Formula  Space group  Case  Method  Remark  Result  experiment
BaSrTi2O6  I4mm  -2% uniaxial strain along [100]  DFT (PBE)  -  computed smallest valence-to-conduction band gap at the same k-point 1.846 eV  BaSrTi2O6 (alloy, Pm-3m): smallest direct gap 3.96 eV (film, optical transmittance)
luzonite-type InGa₃As₄  -  (001) biaxial strain, ε = +1.2%  HSE06+D3(BJ)-ATM  doubtful: it includes the strain energy of another functional's geometry  elastic strain energy 5.723 meV atom⁻¹  -
Cd₂SeSO₈  Amm2, #38  (001) biaxial strain, ε = +0.8%  DFT (PBE)  -  average volume per atom 14.7 A^3/atom  -
TlGaAl2Sb4  P-4m2  -  DFT (PBE)  without LO-TO splitting  maximum zone-center phonon frequency (no LO-TO splitting) 307 cm⁻¹  -
YV₂CoH₆  Amm2, #38  in the unit cell of ScV₂CoH₆  PBEsol+U  -  average DOS within approximately ±0.2 eV of the Fermi level 0.494 states/eV per atom  -
LaCrGe₃  P6₃/mmc, #194  (11-20) biaxial strain, ε = -1.5%  PET-OMat-S (machine-learned potential)  -  average volume per atom 18.9 A^3/atom  unstrained LaCrGe3 (P63/mmc): volume 19.20 Å³/atom (295 K, diffraction)
LiInSe2  P-4m2  -  SevenNet-l3i5 (machine-learned potential)  -  VRH shear modulus G 14.19 GPa; modulus of elasticity (Hill average) 36.93 GPa; elastic modulus C11 59.20 GPa; elastic modulus C12 13.48 GPa; elastic modulus C13 23.00 GPa; elastic modulus C33 42.05 GPa  -
Ge3C5  P-43m  -  HSEsol  -  computed band gap 1.98 eV  -
ZrGa  Pnma, #62  -  DFT (PBEsol)  -  average volume per atom 18.8 A^3/atom  ZrGa (I41/amd): volume 19.20 Å³/atom (diffraction)
cubic HfO2  Fm-3m  at 6 GPa  DFT (r2SCAN)  -  computed band gap 4.42 eV  HfO2 (phase not stated) at ambient pressure: band gap 6.07 eV
HfTiO₄  P-4m2, #115  -  GW (G0W0@PBE)  -  computed smallest valence-to-conduction band gap at the same k-point 4.018 eV  -
Sc₅Al₃N₈  P-6m2, #187  ordered P-6m2 structure with 25% unlike-atom pairs  PET-MAD-S 1.6 (machine-learned potential)  -  average volume per atom 12.1 A^3/atom  -
In₄P₃As  Cm, #8  -  r2SCAN+D3(BJ)  -  average volume per atom 26.1 A^3/atom  -
PrFeS₃  Pm-3m, #221  -  PET-OMat-S (machine-learned potential)  -  average volume per atom 18.9 A^3/atom  -
rhombohedral WS₂  -  (0001) biaxial strain, ε = -1.2%  PBE+D3(BJ)  -  lattice parameter a 3.119 angstrom; c 18.22 angstrom; density 8.048 g cm⁻³; average nearest-neighbor distance 2.400 angstrom; minimum first-shell distance around W 2.400 angstrom; largest W–ligand distance in the first coordination shell 2.401 angstrom  unstrained WS2 (3R, R3m): a = 3.16, c = 18.45 Å, density 7.73 g/cm³
2H-Ge  -  +2% [11-20] uniaxial strain  GFN1-xTB (tight binding)  -  average volume per atom 24.5 A^3/atom  unstrained Ge (Fd-3m): volume 22.64 Å³/atom (298 K, diffraction)
CoNi₃Cu₂Sn₆  P-3m1, #164  -  DFT (PBEsol)  -  computed band gap 0.00 eV  -
2H-WSe₂  -  (0001) biaxial strain, ε = -1%  PBE+D3(BJ)  -  lattice parameter a 3.248 angstrom; c 12.84 angstrom; density 9.676 g cm⁻³; average nearest-neighbor distance 2.530 angstrom; minimum first-shell distance around W 2.530 angstrom; largest W–ligand distance in the first coordination shell 2.530 angstrom  unstrained WSe2 (2H, P63/mmc): density 9.35 g/cm³; unstrained WSe2 (P63/mmc): a = 3.3 Å
Ag₃As  P6₃/mmc, #194  -  PET-OMAD-S (machine-learned potential)  -  formation energy from the elements 0.14 eV atom⁻¹  -
In₂NAs  R3m, #160  (11-20) biaxial strain, ε = +1%  SevenNet-l3i5 (machine-learned potential)  -  average volume per atom 22.0 A^3/atom  -
CsLaNi₄As₄  C2/m, #12  -  rSCAN  -  average volume per atom 19.6 A^3/atom  -
Sr₂HfTaO₆  P4/mmm, #123  -  DFT (PBEsol)  -  average DOS within approximately ±0.2 eV of the Fermi level 0.203 states/eV per atom  -
ZnGeN₂  P2₁/c, #14  -  HSE06@PBE  -  computed band gap 3.01 eV  ZnGeN2 (Pna21): band gap 3.2 eV (powder, diffuse reflectance at room temperature)
SnPb₅C₄Ge₂  P3m1, #156  at 0.5 GPa  DFT (PBEsol)  -  computed band gap 0.00 eV  -
GaAl₃O₆  R3, #146  (0001) biaxial strain, ε = +1.2%  DFT (r2SCAN)  -  hole effective mass (harmonic mean over directions) 1.886 m0  -
CuSbS₂  R-3m, #166  -  SevenNet-0 (machine-learned potential)  -  elastic modulus C11 21.29 GPa; elastic modulus C12 131.8 GPa; elastic modulus C13 57.96 GPa; elastic modulus C33 98.40 GPa; elastic modulus C44 -32.00 GPa  -
TaW₃  Pm-3n, #223  (110) biaxial strain, ε = -2%  DFT (r2SCAN)  -  computed band gap 0.00 eV  -
AgBiPCl  Pm, #6  at 1.5 GPa  DFT (PBE)  -  average volume per atom 22.9 A^3/atom  -
GaBAs₂  R3m, #160  (0001) biaxial strain, ε = +1.5%  DFT (PBEsol)  -  elastic strain energy 4.696 meV atom⁻¹; mean biaxial stress (tension positive) 2.812 GPa  -
SnSiC2  P63mc  -1.5% uniaxial strain along [0001]  DFT-LDA  doubtful: it includes the strain energy of another functional's geometry  elastic strain energy -3.098 meV atom⁻¹  -
P₄SeS₅  Cm, #8  -  DFT-LDA  -  average volume per atom 18.3 A^3/atom  -
InBPAs  Pmm2, #25  -  DFT (PBEsol)  -  lowest zone-center optical phonon frequency (negative if imaginary) 73.17 cm⁻¹  -